compound; symmetry; system; theory; remark; result; expt.
potassium hexabromostannate; No. 225; pressure: 2 GPa; SCAN; doubtful; orientationally averaged effective hole mass (harmonic average) 0.835 m₀; -
MoCrS4; No. 187; (0001) biaxial strain, ε = -1.2%; SevenNet-0+D3(BJ) (machine-learned potential); -; lowest zone-center optical phonon frequency (negative if imaginary) 34.66 cm-1; -
Pt2AlCu9; P4/mmm; -; MACE-MPA-0 (machine-learned potential); -; "Hill-averaged shear modulus GH 50.19 GPa; isotropic Young's modulus in the Voigt–Reuss–Hill (VRH) scheme 135.0 GPa; elastic stiffness coefficient c11 183.9 GPa; elastic stiffness coefficient c12 123.0 GPa; elastic stiffness coefficient c13 131.8 GPa; elastic stiffness coefficient c33 163.4 GPa"; -
CuNiTe2; No. 166; -; GGA-PBE; -; "electronic density of states near the Fermi level (within about 0.2 eV) 0.637 states/eV per atom; average vF 6.402 10⁵ m/s"; -
rock-salt SiC; Fm-3m; -; LDA; -; atomic volume 8.0 A^3/atom; SiC (R3m): volume 10.35 Å³/atom (diffraction)
rock-salt VH; Fm-3m; -; SCAN; -; atomic volume 7.6 A^3/atom; -
ordered W0.75Mo0.25N; No. 156; -; GGA-PBE; -; "cell length a 2.928 Å; c lattice constant 12.82 Å; ρ_calc 12.28 g cm⁻³; average nearest-neighbor distance 2.000 Å"; -
GeHf2N4; Pm; -; GGA-PBE; -; electron band mass 0.41 m₀; -
LuYO3; P3m1; -; LDA; -; electron band mass 0.79 m₀; -
ordered Mg0.8Zn0.2O; No. 166; uniaxial ε_[0001] = -1.5%, ε⊥ = 0; GGA-PBEsol; -; "strain energy 2.469 meV atom⁻¹; uniaxial stress (tension positive) -5.207 GPa"; -
YPb3; No. 221; -; rSCAN; doubtful; electronic density of states near the Fermi level (within about 0.2 eV) 0.519 states/eV per atom; -
Li8PbO6; R-3; -; GGA-PBEsol; -; "ρ_calc 4.305 g cm⁻³; average nearest-neighbor distance 1.930 Å; cell length a 5.535 Å; c lattice constant 15.64 Å; mean distance d_avg of the 6 nearest atoms from the Pb site 2.199 Å"; a = 5.543, c = 15.63 Å (diffraction)
HfSnSe4; -; freestanding sheet, uniaxially strained by -1% along a shortest lattice vector; GGA-PBE; doubtful; strain energy 0.798 meV atom⁻¹; -
GaAl2AsSb2; Pm; -; PW91; -; enthalpy of formation -0.27 eV atom⁻¹; -
cadmium telluride; -; -; GGA-PBEsol; -; "Hill-averaged shear modulus GH 14.03 GPa; isotropic Young's modulus in the Voigt–Reuss–Hill (VRH) scheme 37.83 GPa; elastic stiffness coefficient c11 52.74 GPa; elastic stiffness coefficient c12 35.77 GPa; elastic stiffness coefficient c44 19.66 GPa"; shear modulus 14.2 GPa, Young's modulus 38.1 GPa (literature aggregate value), C11 53.3 GPa (zinc blende), C12 36.5 GPa (cubic, single crystal, 300 K, ultrasonic or resonance frequency), C44 19.9 GPa (cubic, single crystal)
yttrium scandate; No. 156; fixed LaScO3 cell; HSE; -; calculated smallest direct gap 5.247 eV; -